r2SCAN run on Ti4V3 (R-3m) finished: maximum magnetic moment on an individual atom = 1.89 Bohr magnetons, net magnetization = 0.00 T, absolute value of the spin polarization at EF = 0.00 %
r²SCAN's bands fitted to HSE06's (with spin-orbit coupling) run on Sr3InP3 (Pnma) finished: electronic band gap used (HSE06 hybrid functional, spin-orbit effects included) = 1.42 eV
r²SCAN+rVV10 run on Cu2Sb (P4/nmm) finished: volume per atom = 15.9 A^3/atom; vs experiment: volume 16.28 Å³/atom (diffraction)
r2SCAN run on Sc4SeS5 (Cm), temperature: 300 finished: largest principal value of the r2SCAN BTE lattice thermal conductivity tensor at 300 K = 4.83 W/m-K, r2SCAN-BTE orientationally averaged lattice thermal conductivity at 300 K in the isotopically pure limit = 4.50 W/m-K, four-phonon scattering fraction for heat-carrying modes at 300 K from the Boltzmann transport equation with r2SCAN = 3.7 %, thermal-conductivity-weighted median phonon mean free path at 300 K from r2SCAN BTE calculations = 38.8 nm, BTE-calculated LTC along the a axis at 300 K using r2SCAN = 4.80 W/m-K, component of the lattice thermal conductivity tensor along b at 300 K (DFT-r2SCAN, BTE) = 4.49 W/m-K
Boltzmann equation in r²SCAN run on Y4NiMn3O12 (P-1) finished: coherence fraction κC/(κP + κC) at 300 K from r2SCAN BTE calculations = 9.83 %, mean relative phonon linewidth at 300 K (BTE, r2SCAN) = 1.93 %
PBEsol run on NbNi5Cu2 (I4/mmm) finished: Allen–Dynes logarithmic average frequency = 20.6 meV, λ⟨ω²⟩ = 58 meV²
r²SCAN+rVV10 run on TaNb4C4 (I4/m) finished: volume per atom = 12.2 A^3/atom
HSE06 run on Na2MgSiO4 (Pc) finished: electronic part of the relative permittivity (εel) = 2.34, lowest Γ-point optical vibrational wavenumber = 118 cm-1, wavenumber of the highest vibrational mode at the Brillouin zone center with TO–LO splitting = 1003 cm-1
r2SCAN run on MgIrIn2 (Cmcm), (021) surface plane finished: work function Φ = 3.30 eV
r2SCAN run on Ba3Pb2BiO9 (P-1) finished: rms Fermi velocity = 8.69 10⁵ m/s
isotropic Eliashberg theory in r²SCAN run on Hf3NbC2N2 (R-3m) finished: Tc (isotropic Migdal–Eliashberg) = 8.2 K
the Bethe-Salpeter equation for an X-ray absorption spectrum (on r²SCAN's bands) run on Ba2ZnN2 (I4/mmm) finished: σ_abs at the first N K-edge XAS peak (BSE) = 1.77 Mb
HSE06 run on Y2ScN3 (P-3m1) finished: computed band gap = 0.98 eV
HSE06 run on BaGe2O5 (Cmce) (remark: without LO-TO splitting) finished: maximum zone-center phonon frequency (no LO-TO splitting) = 907 cm-1
r2SCAN run on Mn2CoAl (Fm-3m) finished: ratio of the second-largest to the largest principal plasma energy = 1, fraction of incident solar radiation absorbed by a flat surface = 46 %, visible light transmittance of a film 200 nm thick = 0.00 %, plasmonic quality factor −ε1/ε2 at 555 nm = 0.00, reflectance at 555 nm = 47 %, ΔR between polarizations at 555 nm = 0 points
DD-r²SCANH with spin-orbit coupling run on spinel Sn3N4 (Fd-3m) finished: computed band gap = 1.82 eV; vs experiment: band gap 1.55 eV (γ, spinel)
derived from Eliashberg theory (on r²SCAN's linear response, with PBEsol's spin-orbit correction) run on aurostibite (AuSb2) finished: Bc(0 K) = 1 mT
r²SCAN+U run on gamma-WO3 finished: mass per unit volume = 7.21 g/cc, energy relative to the most stable decomposition products = -57 meV/atom; vs experiment: density 7.16 g/cm³ (specific gravity)
r2SCAN run on Ag3InGa2Se6 (I-4) finished: mass per unit volume = 5.62 g/cc, energy relative to the most stable decomposition products = 1 meV/atom, cohesive energy Ec = 3.19 eV atom⁻¹
r²SCAN+U, from the elastic constants run on SrNi4O8 (R-3m) finished: polycrystalline longitudinal sound velocity = 6.19 km s⁻¹, shear-wave speed in the polycrystal = 3.42 km s⁻¹, Debye characteristic temperature from elastic data = 461 K
r2SCAN run on Sc3AlN2 (P6_3/mmc) (remark: without scattering by electrons; metallic, and in good metals electrons carry most of the heat; the lattice part leaves out scattering by electrons, so may be too high) finished: BTE-calculated LTC along the a axis at 300 K using r2SCAN = 11.76 W/m-K, component of the lattice thermal conductivity tensor along b at 300 K (DFT-r2SCAN, BTE) = 11.76 W/m-K, lattice contribution to the c-axis thermal conductivity at 300 K from Boltzmann transport theory at the r2SCAN level = 7.03 W/m-K, r2SCAN-BTE orientationally averaged lattice thermal conductivity at 300 K in the isotopically pure limit = 10.18 W/m-K, largest principal value of the r2SCAN BTE lattice thermal conductivity tensor at 300 K = 11.76 W/m-K
r²SCAN+rVV10 run on α-PbO2-type GeO2 finished: magnetic moment per atom = 0.00 μB per atom
DD-RSH-CAM run on β-CaAlF5 finished: computed bandgap difference (lowest direct − fundamental, DD-RSH-CAM) = 0.00 eV
r²SCAN+rVV10 run on Ga2Sb2Te5 (P-3m1) finished: mass per unit volume = 6.42 g/cc, energy relative to the most stable decomposition products = 114 meV/atom, cohesive energy Ec = 2.81 eV atom⁻¹, DOS at EF = 0.37 per eV per atom
DD-r²SCANH with spin-orbit coupling run on chalcopyrite ZnSnP2 (I-42d) finished: Eg^dir − Eg (DD-r2SCANH) = 0.00 eV
Boltzmann equation in PET-MAD, on a structure that the potential relaxed and DFT didn't run on Al2O3 (Pna21), temperature: 300 finished: orientationally averaged κph at T = 300 K from the BTE with MLIP force constants = 9.58 W/m-K, lattice contribution to the thermal conductivity at 300 K, maximum over all directions (Boltzmann transport, machine-learnt potential) = 11.60 W/m-K, MLIP-BTE phonon thermal conductivity at 300 K, minimised over all directions = 8.44 W/m-K, κL anisotropy (max/min) at 300 K from the phonon BTE with an ML potential = 1.37, average isotopically pure lattice thermal conductivity at 300 K (BTE, machine-learning potential) = 9.58 W/m-K, average phonon broadening relative to mode frequency at 300 K from the BTE with a machine-learning force field = 1.04 %; vs experiment: Al2O3 (α, R-3c): thermal conductivity 30 W/(m K) (298 K)
r2SCAN run on CuIn5S8 (F-43m), (110) surface plane finished: specific surface energy = 0.46 J m⁻²
AMSET without the carriers' screening of phonons (r²SCAN's bands fitted to HSE06's, with spin-orbit coupling) run on LiCuIn2Te4 (I-4) finished: thermoelectric power from AMSET for 10¹⁹ electrons/cm³ at 900 K = -261 uV/K, polar optical phonon scattering rate of electrons in the pure crystal at 900 K = 82.1 per ps, polar optical phonon (POP) fraction of intrinsic electron scattering at 900 K = 90 %
Meep, on r²SCAN+rVV10 run on Hg4Se3S (Pmn21) finished: 248 nm extinction ratio as a wire-grid polarizer = 17.3 dB, WGP transmittance at 248 nm = 45 %
r2SCAN run on ZrSn4O10 (P-1), (100) surface plane finished: specific surface energy = 1.43 J m⁻²
r²SCAN+rVV10 run on irarsite (IrAsS) (P2_13) finished: magnetic moment per atom = 0.00 μB per atom
Eliashberg theory (on r²SCAN's linear response, with PBEsol's spin-orbit correction) run on RbIn2Sn2 (I4/mmm) finished: r2SCAN electronic specific heat coefficient γ, including any spin-orbit correction = 3.51 mJ/(mol K²), anisotropic Eliashberg Tc with the r2SCAN functional (incl. SOC correction, if any) = 0.0 K, electron-phonon coupling constant λ = 0.36, Tc (isotropic Migdal–Eliashberg) = 0.0 K, product λ⟨ω²⟩ of EPC constant and mean square phonon frequency in r2SCAN, with any SOC correction = 33 meV², ω_log (r2SCAN, with any SOC correction) = 7.4 meV